Computed values

1. CsCl-type RbCl, +1.2% (110) biaxial strain: rSCAN volume 30 Å³/atom; vs experimental value: unstrained RbCl (Fm-3m): volume = 35.60 Å³/atom (diffraction)
2. hexagonal LiAgO in P6_3/mmc, hexagonal: MACE-MPA-0 (machine-learned potential) volume 12 Å³/atom
3. rhombohedral Ga2AlSc2N5 in R3m, rhombohedral: DFT (r2SCAN) volume 10 Å³/atom
4. hexagonal VHfN2 in P-6m2, hexagonal, +1.2% (0001) biaxial strain: DFT (LDA) volume 10 Å³/atom
5. rhombohedral KNbO3 in R3m: DFT (LDA) volume 12 Å³/atom; vs experimental value: KNbO3 (P4mm): volume = 12.98 Å³/atom (diffraction)
6. spinel Ti2LiO4: MACE-MPA-0 (machine-learned potential) volume 11 Å³/atom; vs experimental value: volume = 10.55 Å³/atom (diffraction)
7. tetragonal Nb3PbBa2O9 in P4/mmm, tetragonal: DFT (PBEsol) volume 13 Å³/atom
8. tetragonal VSr2ScO6 in P4/mmm, tetragonal: DFT (PBE) volume 13 Å³/atom
9. orthorhombic Fe3Pd3CoMn in Pmm2, orthorhombic: DFT (PBE) volume 14 Å³/atom
10. tetragonal AlGa2As3 in I-4m2, tetragonal: DFT (r2SCAN) volume 23 Å³/atom
11. t-Se, +2% (0001) biaxial strain: PET-MAD-S 1.6+D3(BJ) (machine-learned potential) (remark: doubtful: it relaxed to a cell whose proportions differ from the given one's by over 8%) volume 29 Å³/atom; vs experimental value: unstrained Se (P3121): volume = 26.10 Å³/atom (diffraction)
12. rhombohedral AlGaAsSb in R3m, rhombohedral, +0.8% (0001) biaxial strain: PBE+D4 volume 26 Å³/atom